DFT results

Within r2SCAN meta-GGA, Cu3Au-type Pt3Ti (+1% biaxial strain in the (110) plane) is found to have a calculated VBM–CBM gap of 0.0 eV.
Within WC, Mg4NSbCl2 (I-4m2) is found to have a calculated lowest direct bandgap of 0.663 eV.
Within DFT (PBE), Sb4Bi3Cl3 (C2/m) is found to have an atomic volume of 34 Å3/atom.
In experiments on unstrained O2Ti (P42/mnm), the volume is 10.40 Å³/atom (diffraction). rutile (O2Ti) (+1% uniaxial strain along [100]) was studied in DFT (PBEsol), where its atomic volume equals 10 Å3/atom.
Within DFT (PBEsol), ordered Cd0.8Zn0.2Se (I-4m2) is found to have an atomic volume of 27 Å3/atom.
Within r2SCAN meta-GGA, NbO6Pb2Sc (P4/mmm) is found to have a lattice constant a of 4.062 Å, a cell parameter along the c axis of 8.172 Å, a density of 7.982 g/cm³ and a nearest-neighbor distance averaged over all atoms of 2.145 Å.
AsBGaP (P3m1) (-2.4% biaxial strain in the (0001) plane, other dimensions held) was studied in r2SCAN meta-GGA, where its nearest-neighbor distance averaged over all atoms equals 2.136 Å, its shortest P–neighbor distance in the first coordination shell equals 2.103 Å and its d_max from P to its first coordination shell equals 2.316 Å.
Within DFT (PBE), GePd3Y (P4mm) is found to have a density of states within about 0.2 eV of the Fermi energy of 0.563 states/eV per atom, a polycrystalline shear modulus in the Voigt-Reuss-Hill approximation of 37.47 GPa, a Young's modulus (Voigt–Reuss–Hill average) of 99.59 GPa, an elastic stiffness c11 of 140.7 GPa, an elastic stiffness c12 of 60.83 GPa and an elastic stiffness c13 of 79.08 GPa.
Within GFN1-xTB (tight binding), Al6As2P3Sb (C2) (+2.4% shear strain between [010] and [001]) is found to have a strain energy per atom of 1.654 meV per atom and a shear component of the stress tensor of 1.008 GPa.
hexagonal Na3Sb (P63/mmc) (-2.4% biaxial strain in the (11-20) plane) was studied in SevenNet-l3i5 (machine-learned potential), where its strain energy per atom equals 4.269 meV per atom and its direction-averaged in-plane stress σip (positive for tension) equals -1.004 GPa.
GeSiO4 (Cmmm) (-2% biaxial strain in the (100) plane) was studied in RPBE, where its strain energy per atom equals 14.99 meV per atom and its direction-averaged in-plane stress σip (positive for tension) equals -13.64 GPa.
GaO3Y (I4/mcm) was studied in DFT (PBE), where its atomic volume equals 11 Å3/atom.
Within DFT (PBE), Ca2Zr2Ni3O8 (I4/mmm) (remark: doubtful: it includes the strain energy of another functional's geometry) is found to have a formation energy per atom of -1.9 eV per atom.
Within DFT-LDA, a freestanding sheet of MnPTe3 is found to have a work function Φ of 4.6 eV.
N8Si3Zr3 (R3) was studied in DFT (PBEsol), where its atomic volume equals 12 Å3/atom.
As measured, CaB6 (Pm-3m) has a volume of 10.17 Å³/atom (diffraction). Within SCAN, CaB6 (Pm-3m) is found to have an atomic volume of 10 Å3/atom.
GaAlPBi (Pmm2) was studied in DFT (PBEsol), where its density equals 5.488 g/cm³, its nearest-neighbor distance averaged over all atoms equals 2.491 Å, its lattice constant a equals 4.146 Å, its b-axis length equals 4.148 Å, its cell parameter along the c axis equals 5.924 Å and its mean distance between the bismuth site and the 4 closest atoms equals 2.673 Å.
Within DFT-LDA, GeSSe (P3m1) (+1% uniaxial strain along [1-100]) is found to have an atomic volume of 20 Å3/atom.
LiBiHf2O6 (I-42m) was studied in DFT (PBEsol), where its electron effective mass equals 0.46 m_0.
Within HSE06@PBE, HfSiO4 (P-4m2) is found to have a calculated lowest direct bandgap of 3.899 eV.
InGa5P5As (P3m1) (+2% uniaxial strain along [0001], other dimensions held) was studied in GFN1-xTB (tight binding), where its strain energy per atom equals 3.788 meV per atom and its uniaxial tensile stress (negative in compression) equals 2.583 GPa.
In the lab, unstrained CHf (Fm-3m) shows a bulk modulus of 242 GPa (room-temperature experiment of Brown et al. 1966). CHf (Fm-3m) (on the lattice of NbC) was studied in DFT (PBE), where its K0 equals 342 GPa.
Ag2Cu3NiSn2 (Pm) was studied in MACE-MPA-0 (machine-learned potential) (remark: without LO-TO splitting), where its highest Γ-point phonon frequency equals 179 1/cm.
Within DFT (PBE), LaRu2Cd2B (P4/mmm) is found to have a density of states within about 0.2 eV of the Fermi energy of 0.647 states/eV per atom.
ordered Sc0.25Ga0.75N (Pm-3m) (+1.5% biaxial strain in the (110) plane) was studied in DFT (PBE), where its lowest ω_opt(Γ) (< 0 if imaginary) equals 119.0 1/cm.
Within DFT (PBE), CoMnNiPd (Pmm2) (-3% biaxial strain in the (001) plane) is found to have a density of states within about 0.2 eV of the Fermi energy of 0.766 states/eV per atom, an average electron speed at the Fermi level of 2.842 10⁵ m/s, an electron spin polarization in an energy window around EF of -54.46 %, a largest single-site spin moment (m_max) of 3.331 μ_B, a strain energy per atom of 23.80 meV per atom and a direction-averaged in-plane stress σip (positive for tension) of -9.693 GPa.
Within rSCAN, A15 Nb3Si (at 4 GPa) is found to have a density of states within about 0.2 eV of the Fermi energy of 1.245 states/eV per atom.
Experiment gives unstrained O3W (P21/c) a smallest direct gap of 3.5 eV (direct optical gap, photoelectrochemical). Within HSE06@PBE, O3W (P4/nmm) (+1.5% biaxial strain in the (001) plane, other dimensions held) is found to have a calculated lowest direct bandgap of 2.160 eV.
Au7Rb4Sn2 (R-3m) (+1.5% uniaxial strain along [0001]) was studied in DFT (PBEsol), where its density of states within about 0.4 eV of the Fermi energy equals 0.247 states/eV per atom, its strain energy per atom equals 0.781 meV per atom and its uniaxial tensile stress (negative in compression) equals 0.585 GPa.
Within rev-vdW-DF2, MoN6Nb5 (Amm2) (-2% uniaxial strain along [010]) is found to have a density of states within about 0.4 eV of the Fermi energy of 0.210 states/eV per atom.
HfN6Ti4Zr (C2/m) was studied in DFT (PBEsol), where its formation energy per atom equals -1.9 eV per atom.
Within DFT (PBEsol), Mg6ZnS7 (R-3m) (-2.25% biaxial strain in the (0001) plane) is found to have an electron effective mass of 0.41 m_0.